Computed values

With vdW-DF, we obtain for a neutral niobium-site vacancy (V_Nb) in orthorhombic Ta2NbN3 in Amm2, orthorhombic (30-atom host supercell) a density of states N(E) averaged over approximately EF ± 0.4 eV of 0.206 states/eV per atom.

Calculations on calcium at the lanthanum position (Ca_La) (next to 4 La and 12 Pt) in monoclinic La3YPt8 in Cm, monoclinic (1 out of 9) with r2SCAN+SOC (remark: doubtful: it includes the strain energy of another functional's geometry) yield a substitution energy E_sub of 0.26 eV.

Calculations on potassium at the strontium position (K_Sr) (next to 5 F and 4 O) in tetragonal Sr2MnO3F in P4/nmm, tetragonal (12.5% K doping) with HSE06 (remark: not the ground state) yield a density of states N(E) averaged over approximately EF ± 0.4 eV of 0.035 states/eV per atom, a spin polarization near the Fermi level of 100 %, a net magnetic moment of the simulation cell (spin only) of 15 μB and a largest single-site spin moment (m_max) of 3.487 μB.

Calculations on tetragonal Sc4CoCu3 in P4/mmm, tetragonal with PBEsol yield a mean atomic volume of 16.0 Å^3/atom.

With r2SCAN+D3(BJ), we obtain for trigonal Ti2Sn2SSe7 in P3m1, trigonal a lattice constant a of 3.682 Å and a c of 24.38 Å.

With PBEsol, we obtain for Mo substituting for Ta (site 3 of 4) in TaW in P-1 (1 in 16) a density of states N(E) averaged over approximately EF ± 0.4 eV of 0.648 states/eV per atom.

With r2SCAN+D3(BJ), we obtain for monoclinic scandium niobate (ScNbO4) in C2/c, monoclinic an electron effective mass of 1.57 m₀.

Calculations on triclinic Hf3Zr3RuS in P1, triclinic with BEEF-vdW yield a density of states N(E) averaged over approximately EF ± 0.4 eV of 0.711 states/eV per atom.

Calculations on a neutral native potassium interstitial (K_i) in hexagonal KLuO2 in P6_3/mmc, hexagonal (32-atom supercell, elemental reference states) with SCAN+rVV10 (remark: doubtful: it includes the strain energy of another functional's geometry) yield a defect formation energy of 6.18 eV.

Experimentally, Sr3Ti2O7 (I4/mmm) has a band gap of 3.44 eV (powder, 295 K, diffuse reflectance). With GW (G0W0 from r2SCAN), we obtain for Ruddlesden–Popper Sr3Ti2O7 in I4/mmm a theoretical bandgap of 3.70 eV.

Calculations on the (110) surface of Mg3Sc4Al in P4/mmm (4.9 Å film) with r2SCAN yield an E_surf of 1.19 J m-2.

With HSE06, we obtain for the (010) facet of orthorhombic BaCo2Ga5 in Immm, orthorhombic (slab thickness = 17.2 Å) a theoretical bandgap of 0.00 eV.

Calculations on the (001) facet of monoclinic Fe3Co2Pt4 in C2/m, monoclinic (slab thickness = 15.0 Å) with EAM (force field) yield an E_surf of 2.67 J m-2.

Calculations on a neutral Ag vacancy (next to 4 Ag, 6 Au and 2 Cu) in Au5Ag6Cu in Immm (36-atom cell) with optPBE-vdW yield a density of states N(E) averaged over approximately EF ± 0.4 eV of 0.269 states/eV per atom.

Calculations on tantalum at the tungsten position (Ta_W) (site 2 of 3) in trigonal W3MoCrN5 in P3m1, trigonal (1 out of 12) with rVV10 yield a density of states N(E) averaged over approximately EF ± 0.4 eV of 0.640 states/eV per atom.

With EAM (force field), we obtain for the (10-10) surface of Cu2Al in P-3m1 (3.6 Å film) an E_surf of 1.40 J m-2.

With HSE06, we obtain for monoclinic Co3PtCu8Al2 in Pm, monoclinic (remark: doubtful: the cell isn't fully relaxed) a total magnetic moment per atom of 0.45 Bohr magnetons per atom.

Calculations on rhombohedral CdZn4S2Se3 in R3m, rhombohedral with PBEsol yield a mean atomic volume of 22.1 Å^3/atom.

Calculations on the (010) facet of monoclinic Mg2CdZnS4 in Cm, monoclinic (slab thickness = 8.0 Å) with r2SCAN yield a CBM depth below vacuum of 3.35 eV.

With LDA, we obtain for Cd substituting for Al (12-fold site) in CoAg2Al2 in I4mm (1 in 10) (remark: doubtful) a net magnetic moment of the simulation cell (spin only) of 1.52 μB.

Calculations on a neutral titanium-site vacancy (V_Ti) in rhombohedral Hf2NbTi2C5 in R-3m, rhombohedral (40-atom host supercell) with r2SCAN yield a mean outward NN displacement Δr around the defect of 0.077 Å and a largest displacement of a host atom of 0.084 Å.

Calculations on a (001) film of Ba2CoN2 (about 13 Å thick (on the ordered crystal's own axes), with P for the outermost N) with PBEsol yield a density of states N(E) averaged over approximately EF ± 0.2 eV of 0.779 states/eV per atom, a spin polarization near the Fermi level of -7.81 % and a largest single-site spin moment (m_max) of 1.355 μB.

Calculations on IrPt5Pd4Si5 in C2 (far pair) with HSE06 yield a density of states N(E) averaged over approximately EF ± 0.4 eV of 0.250 states/eV per atom.

Calculations on monoclinic Hf2Zr2PtCu in Pm, monoclinic with GAM (remark: doubtful: it includes the strain energy of another functional's geometry) yield a formation energy referenced to the Cmmm phases of Hf4PtCu and Zr4PtCu of 2.734 meV atom⁻¹.

With PBEsol, we obtain for monoclinic MgZn2Al3Sb3Te3 in Cm, monoclinic a mean high-frequency relative permittivity of 9.883 and a directionally averaged long-wavelength refractive index of 3.144.

Experimentally, bulk CdO (Fm-3m) has a smallest direct gap of 2.28 eV (100 K, thermoreflectance). With HSE06, we obtain for the (001) facet of cubic cadmium oxide (CdO) in Fm-3m, cubic (slab thickness = 21.2 Å) a theoretical smallest direct gap of 2.240 eV.

With HISS, we obtain for the (100) facet of orthorhombic SrLa7 in Immm, orthorhombic (slab thickness = 9.2 Å) a density of states N(E) averaged over approximately EF ± 0.2 eV of 1.216 states/eV per atom.

Calculations on scandium at the yttrium position (Sc_Y) in hexagonal Y2PTe in P6_3/mmc, hexagonal (1 out of 16) with HSE06 yield a density of states N(E) averaged over approximately EF ± 0.4 eV of 0.341 states/eV per atom.

With r2SCAN, we obtain for a neutral rubidium-site vacancy (V_Rb) (7-fold site) in monoclinic Rb2FeI4 in P2_1, monoclinic (28-atom host supercell) a net magnetic moment of the simulation cell (spin only) of 17 μB and a largest single-site spin moment (m_max) of 3.666 μB.

Calculations on P substituting for Se (site 5 of 5) in Hg6SSe5 in P1 (1 in 10) with HSE06 (remark: doubtful: it includes the strain energy of another functional's geometry) yield a substitution energy E_sub of 1.75 eV.

With r2SCAN, we obtain for monoclinic Ca2ZnCdAsP in Pm, monoclinic a mean atomic volume of 23.6 Å^3/atom.

With r2SCAN, we obtain for tetragonal Mg2ZnN2 in I4/mmm, tetragonal a lattice constant a of 3.128 Å, a c of 12.13 Å, a density ρ of 3.973 g/cm3, an average distance from each atom to its closest neighbor of 1.955 Å and a minimum nearest-neighbour distance of 1.825 Å.